First-principles data

orthorhombic Ca₄Ge₃O₁₀ (space group Cmce) by r²SCANh -> theoretical band gap 5.40 eV
monoclinic Sn₅Se₇ (space group C2/m) by DFT-HSE06 -> theoretical band gap 0.00 eV
triclinic CaAs₂P (space group P1̄) by r²SCAN+rVV10 -> theoretical band gap 0.00 eV
RbCaH3 (space group Pm-3m) by DFT-HSE06 -> theoretical band gap 4.46 eV
trigonal ordered WTe₀.₅S₁.₅ (space group P3m1) by DFT-HSE06 -> theoretical band gap 0.81 eV
monoclinic AlSe₂H (space group Pm) by DFT-r2SCAN -> theoretical band gap 3.54 eV
monoclinic NiH₆C₄O₆ (space group P2₁/c) by DFT-HSE06 -> theoretical band gap 5.76 eV
ScNiGa5 (space group P4/mmm) by DFT-r2SCAN -> theoretical band gap 0.00 eV
delafossite copper tantalum nitride (space group R3̄m) by DFT-HSE06 -> theoretical band gap 1.53 eV; vs observed: optical gap 1.5 eV (powder, diffuse reflectance)
K2SnAs2Se6 (space group P-3) by HSE06 with spin-orbit coupling -> theoretical band gap 1.34 eV
cubic Zr₄MnCa₃F₂₄ (space group Pm3̄m) by DFT-HSE06 -> theoretical band gap 6.27 eV
tetragonal AlIn₂P₃ (space group I4̄m2) by DFT-r2SCAN -> theoretical band gap 1.77 eV